{"formula": "rhombohedral lanthanum bismuth selenide La2BiSe", "sg": "R-3m", "xc": "r2SCAN+rVV10", "average volume per atom [Å^3/atom]": 32.1}
{"formula": "orthorhombic Tl2Li2GeS4", "sg": "C222", "xc": "r2SCAN meta-GGA", "crystallographic density Dx [g/cm3]": 4.72, "formation energy ΔEcp relative to the most competing phases [meV atom⁻¹]": 19, "cohesive energy [eV/atom]": 3.40}
{"formula": "Bi4GeTe4", "sg": "P-3m1", "xc": "r2SCAN+D4", "average volume per atom [Å^3/atom]": 33.3}
{"formula": "rhombohedral Y2Te2S", "sg": "R-3m", "xc": "r2SCAN meta-GGA", "shear modulus [GPa]": 14, "modulus of elasticity in tension [GPa]": 35}
{"formula": "MnGa3Nb11WO36", "sg": "P1", "xc": "r2SCAN meta-GGA", "modulus of elasticity in tension [GPa]": 140}
{"formula": "monoclinic zirconium nitride Zr4N5", "sg": "C2/m", "case": "He_{i}", "xc": "r2SCAN meta-GGA", "He binding energy (one added atom) [eV]": -0.68, "ΔV on adding one He atom [Å3]": 1.6, "M_tot(host cell + one He atom) − M_tot(host cell) [Bohr magnetons]": 0.00}
{"formula": "ThTi2O6", "sg": "C2/c", "experiment": "volume = 12.11 Å³/atom (diffraction)", "xc": "r2SCAN meta-GGA", "average volume per atom [Å^3/atom]": 12.2}
{"formula": "trigonal GaOF", "sg": "P-3", "xc": "HSE06 hybrid DFT", "computed Eg^dir [eV]": 5.52, "bandgap calculated with spin–orbit coupling (SOC) [eV]": 5.45}
{"formula": "hexagonal potassium silver selenide KAgSe", "sg": "P6_3/mmc", "experiment": "KAgSe (PbFCl type, P4/nmm): density = 4.84 g/cm³ (X-ray density, X-ray diffraction)", "xc": "r2SCAN+rVV10", "crystallographic density Dx [g/cm3]": 4.73, "formation energy ΔEcp relative to the most competing phases [meV atom⁻¹]": -20, "cohesive energy [eV/atom]": 3.07}
{"formula": "tetragonal NbCu2CsSe2S2", "sg": "P-4", "xc": "r2SCAN+rVV10", "average volume per atom [Å^3/atom]": 30.3}
{"formula": "hexagonal Zr-Ga compound Zr5Ga3", "sg": "P6_3/mcm", "xc": "r2SCAN meta-GGA", "total magnetic moment per atom [μB/atom]": 0.15}
{"formula": "M-type GdTaO4", "sg": "C2/c", "xc": "HSE06 hybrid DFT", "computed Eg^dir [eV]": 5.90}
{"formula": "tetragonal Co-Cu-Ga compound CoCuGa2", "sg": "P4/mmm", "xc": "r2SCAN meta-GGA", "computed energy band gap [eV]": 0.00}
{"formula": "tetragonal tantalum iron silicide Ta4FeSi3", "sg": "I4/mcm", "xc": "r2SCAN meta-GGA", "largest atomic magnetic moment [Bohr magnetons]": 2.39, "saturation magnetisation μ_0M_s [T]": 0.00, "Fermi-level spin polarization magnitude [%]": 0.00, "energy change from FM to the most stable non-FM ordering [meV per magnetic atom]": -7}
{"formula": "trigonal calcium magnesium arsenide CaMg2As2", "sg": "P-3m1", "xc": "r2SCAN meta-GGA", "shear modulus [GPa]": 41, "modulus of elasticity in tension [GPa]": 98}
{"formula": "tetragonal Pr-Ga-Al compound PrGa2Al2", "sg": "I4/mmm", "xc": "r2SCAN meta-GGA", "remark": "4f levels left out", "computed energy band gap [eV]": 0.00}
{"formula": "BaCa4Te5", "sg": "R-3m", "case": "neutral Te vacancy, Te-rich", "xc": "r2SCAN+rVV10", "ΔEf [eV]": 4.62}
{"formula": "monoclinic cadmium zinc tin nitride CdZn2Sn3N6", "sg": "P2_1", "xc": "HSE06 hybrid DFT", "computed energy band gap [eV]": 1.01}
{"formula": "hexagonal yttrium tin nitride Y3SnN", "sg": "P6_3/mmc", "case": "(10-10) surface", "xc": "r2SCAN meta-GGA", "WF [eV]": 3.76}
{"formula": "tetragonal Si3P4", "sg": "I-42m", "case": "(001) surface", "xc": "r2SCAN meta-GGA", "surface energy σ [J m-2]": 0.78}
{"formula": "orthorhombic ruthenium aluminum germanide Ru4Al3Ge", "sg": "Pmmm", "xc": "r2SCAN meta-GGA", "average volume per atom [Å^3/atom]": 13.3}
{"formula": "AgTe3", "sg": "Im-3m", "case": "(211) surface", "xc": "r2SCAN+rVV10", "WF [eV]": 4.81}
{"formula": "La3Sc2AsS6", "sg": "Cmc21", "case": "(100) surface", "xc": "HSE06, as a correction to r2SCAN+rVV10", "ionization energy of the lowest-energy surface (HSE06) [eV]": 3.69, "EA (HSE06) [eV]": 2.36}
{"formula": "tetragonal Co-In-Sn compound CoIn2Sn", "sg": "P4_2/mnm", "xc": "r2SCAN meta-GGA", "shear modulus [GPa]": 25, "modulus of elasticity in tension [GPa]": 66}